First-principles data

[r²SCAN] Sc2GaN3 (P3m1): E_f = -1.64 eV atom⁻¹
[r²SCAN] ordered Hg0.25Zn0.75Se0.75S0.25 (R3m, rhombohedral): net magnetization = 0.00 Bohr magnetons per atom
[r²SCAN] YMn2B2 (I4/mmm, tetragonal), (103) surface: E_surf = 1.83 J m⁻²
[r2SCAN+U+rVV10] Bi3CuO6 (P2/m, monoclinic), (111) surface: E_surf = 0.60 J m⁻²
[r2SCAN+rVV10] Fr3SbTe4 (I-43m, cubic): E_f = -0.78 eV atom⁻¹
[r2SCAN+rVV10] AsS2 (P21, monoclinic), (11-1) surface: E_surf = 0.23 J m⁻²
[r²SCAN] Sc2B (P-6m2, hexagonal): E_f = -0.43 eV atom⁻¹
[r2SCAN+rVV10] Zn2GaO2(AsO4) (P21/m, monoclinic): E_f = -1.71 eV atom⁻¹
[r2SCAN+rVV10] LaScSb (I4/mmm, tetragonal): volume = 28.6 Å³/atom
[r²SCAN] Li2Fe3ScTe6 (P-31m): E_f = -0.55 eV atom⁻¹
[r²SCAN] MgHf3Mo (P4/nmm, tetragonal): ρ = 10.46 g cm⁻³, decomposition energy (negative if stable) = 82 meV/atom, E_coh = 5.26 eV atom⁻¹, density of states at the Fermi level = 0.98 per eV per atom
[r2SCAN+rVV10] IrAsS3 (P21, monoclinic): theoretical lowest direct bandgap = 0.29 eV
[r2SCAN+rVV10] Cu2Hg2SnSe5 (C2): ρ = 6.87 g cm⁻³, decomposition energy (negative if stable) = 20 meV/atom, E_coh = 2.96 eV atom⁻¹, density of states at the Fermi level = 0.01 per eV per atom
[r²SCAN] W3Ru3Cd (Cm) (remark: the magnetic order is undecided): net magnetization = 0.00 Bohr magnetons per atom
[r2SCAN+U+rVV10] CoF2 (P-31m, trigonal): volume = 11.3 Å³/atom [experiment: CoF2 (P42/mnm): volume 11.69 Å³/atom (diffraction)]
[HSE] Ra2ZrO4 (P21/c, monoclinic): E_f = -2.95 eV atom⁻¹